Compound	Symmetry	Case	Method	Remark	Volume [Å³ per atom]	measured
SnHgS2	P-3m1	-	r2SCAN	-	27	-
tetragonal silver indium sulfide	-	[100] axis strained uniaxially by +1%	HSE06	-	25	unstrained AgInS2 (I-42d): volume 24.16 Å³/atom (diffraction)
Ba4SrTe5	R-3m	+1.2% uniaxial strain along [0001]	HSE06	-	43	-
BaMn<sub>2</sub>PbGe	Cmcm	-	HSE06	not the ground state; doubtful	26	-
tungsten triselenide	Pbcm	-	HSE06	-	47	-
EuScZn4	Pmmm	-	HSE06	-	20	-
CaCu<sub>2</sub>Al	P6<sub>3</sub>/mmc	-	WC	-	19	-
HfSn2O6	R-3	at 2 GPa	HSE06+D3(BJ)	-	13	-
In2Ga2NAs3	Cm	-	r2SCAN	-	22	-
Ag2HgSiS3Se	Cm	-	SevenNet-0 (machine-learned potential)	-	24	-
strontium thioaluminate	I422	+0.8% biaxial strain parallel to (110)	PET-OMat-S (machine-learned potential)	-	24	-
molybdenum trioxide	P4/ncc	-	PBEsol	-	13	MoO3 (Pnma): volume 12.69 Å³/atom (diffraction)
tin sesquisulfide	C2/m	-	rev-vdW-DF2	-	23	Sn2S3 (Pnma): volume 23.28 Å³/atom (diffraction)
Hf<sub>4</sub>ZnGeC<sub>2</sub>	P-6m2	-	PET-OMAD-S (machine-learned potential)	-	16	-
Mg<sub>5</sub>Y	P4/mmm	-	BEEF-vdW	-	24	-
Ti<sub>5</sub>Te	Cmmm	-	HSE06	-	18	-